Calculated properties

* AgCuHgSiS₄ in I4̄: the RPA on the volume (on r2SCAN's orbitals) RPA atomic volume 20.69 Å³/atom
* Bi₂TeO₆ in Cmce: the RPA on the volume (on r2SCAN's orbitals) RPA atomic volume 13.27 Å³/atom
* B14Se5 in Cm: the RPA on the volume (on r2SCAN's orbitals) RPA atomic volume 12.90 Å³/atom
* Na₂CoAlO₄ in P2/c: the RPA on the volume (on PBEsol's orbitals) RPA atomic volume 9.50 Å³/atom
* ZnCO₃·5H₂O in P1̄: the RPA on the volume (on r2SCAN's orbitals) RPA atomic volume 7.92 Å³/atom
* Mg₅Fe₃H₂₀ in Cm: the RPA on the volume (on r2SCAN's orbitals) RPA atomic volume 7.04 Å³/atom
* Ir₂MnSn in P4/mmm: the RPA on the volume (on r2SCAN's orbitals) RPA atomic volume 15.51 Å³/atom
* CaCo₂AlSi₂ in Amm2: the RPA on the volume (on r2SCAN's orbitals) RPA atomic volume 15.23 Å³/atom
* NaBaAlWO₆ in P4/nmm: the RPA on the volume (on PBEsol's orbitals) RPA atomic volume 11.64 Å³/atom
* L12 ZrIr₃ in Pm3̄m: the RPA on the volume (on r2SCAN's orbitals) RPA atomic volume 15.43 Å³/atom [expt.: volume = 15.33 Å³/atom (diffraction)]
* Fr₂SbH in I4mm: the RPA on the volume (on r2SCAN's orbitals) RPA atomic volume 48.35 Å³/atom
* Re₃HSe₄ in C2/m: the RPA on the volume (on r2SCAN's orbitals) RPA atomic volume 20.32 Å³/atom